When VRh3 (Pm-3m) is calculated with r2SCAN, the theoretical density is 11.11 g/cm³, the energy above the convex hull of competing phases is 9 meV/atom, the cohesive energy (E_coh) is 5.66 eV atom⁻¹ and the density of states at the Fermi level is 0.52 per eV per atom.
When Sr3Zr2O7 (Ccce, #68) is calculated with r²SCAN+rVV10, the average volume per atom is 14.6 Å³/atom.
When FeSb3O7 (P21) is calculated with r²SCAN+rVV10, the compression modulus is 92 GPa.
We ran r2SCAN on the VCr (110) surface (Pm-3m, #221) and found that its surface energy γ is 2.64 J/m^2.
When Gd(CN2)Cl (P21/m, #11) is calculated with r²SCAN+U ΔSCF, scaled to measurement, the estimated energy of the first Ce³⁺ 4f–5d absorption band is 3.49 eV.
When Tl5Re6Se8Cl7 (R3c, #161) is calculated with HSE06, the calculated band gap is 2.81 eV.
We ran r2SCAN on BaAl2O4 (P21/c) and found that its magnetic moment per atom is 0.00 μB per atom.
When Mn3FeS6 (P1, #1) is calculated with r²SCAN+rVV10, the average volume per atom is 19.4 Å³/atom.
We ran r2SCAN on the Pd13Hg3 (102) surface (I4/mmm, #139) (slab: large) and found that its E_ads(H) from r2SCAN is -0.70 eV, its E_ads(O) from r2SCAN is 1.16 eV and its difference in adsorption energies (H minus O) at the r²SCAN level is -1.86 eV.
When Rh2WO6 (P42/mnm, #136) is calculated with r2SCAN, the theoretical density is 8.31 g/cm³, the energy above the convex hull of competing phases is -5 meV/atom, the cohesive energy (E_coh) is 5.50 eV atom⁻¹ and the density of states at the Fermi level is 0.03 per eV per atom.
When NdCuS2 (P21/c, #14) is calculated with r2SCAN (remark: no self-trapped carrier was found), the hole self-trapping energy is 0.00 eV.
When the (103) surface of Th5Si4 (P41212) is calculated with r2SCAN, the electron work function is 3.14 eV.
We ran r2SCAN on MgMn2Ni9 (P4/mmm) and found that its shear modulus μ is 89 GPa and its E is 227 GPa.
When Ba2Bi3 (Immm, #71) is calculated with r²SCAN+rVV10, the average volume per atom is 38.5 Å³/atom. In experiments on it, the volume is 38.43 Å³/atom (293 K, diffraction).
When NaIrO2 (R-3m, #166) is calculated with r2SCAN, the theoretical density is 9.26 g/cm³, the energy above the convex hull of competing phases is 59 meV/atom and the cohesive energy (E_coh) is 4.62 eV atom⁻¹.
We ran r2SCAN on HgZnSiS4 (I-4, #82) and found that its theoretical density is 4.42 g/cm³, its energy above the convex hull of competing phases is 7 meV/atom and its cohesive energy (E_coh) is 3.30 eV atom⁻¹.
We ran r2SCAN on NiCu3 (Cmmm, #65) and found that its theoretical density is 9.24 g/cm³, its energy above the convex hull of competing phases is 61 meV/atom, its cohesive energy (E_coh) is 4.02 eV atom⁻¹ and its density of states at the Fermi level is 0.45 per eV per atom.
When Ni3S4 (Fd-3m, #227) is calculated with r2SCAN, the theoretical density is 4.83 g/cm³, the energy above the convex hull of competing phases is -20 meV/atom, the cohesive energy (E_coh) is 4.15 eV atom⁻¹ and the density of states at the Fermi level is 0.41 per eV per atom. Experimentally, it has a density of 4.7 g/cm³.
When Au8CrO4(AsO4)7 (C2) is calculated with r2SCAN, the theoretical density is 5.93 g/cm³, the energy above the convex hull of competing phases is 7 meV/atom and the cohesive energy (E_coh) is 3.76 eV atom⁻¹.
We ran derived from HSE06, and from the study of doping limits (r²SCAN, against HSE06's band edges) on trirutile ZnSb2O6 and found that its doping-limit window width is 2.73 eV.
When La4IrAg (F-43m) is calculated with r2SCAN, the formation energy per atom is -0.44 eV atom⁻¹.
When Li3SmCl6 (R3) is calculated with r²SCAN+rVV10 (remark: 4f levels left out), the calculated band gap is 5.39 eV.
When the ThIr2Si2 (103) surface (P4/nmm, #129) is calculated with r2SCAN, the surface energy γ is 1.80 J/m^2.
We ran r2SCAN on La2Ni3Rh (R-3m, #166) and found that its average volume per atom is 16.8 Å³/atom.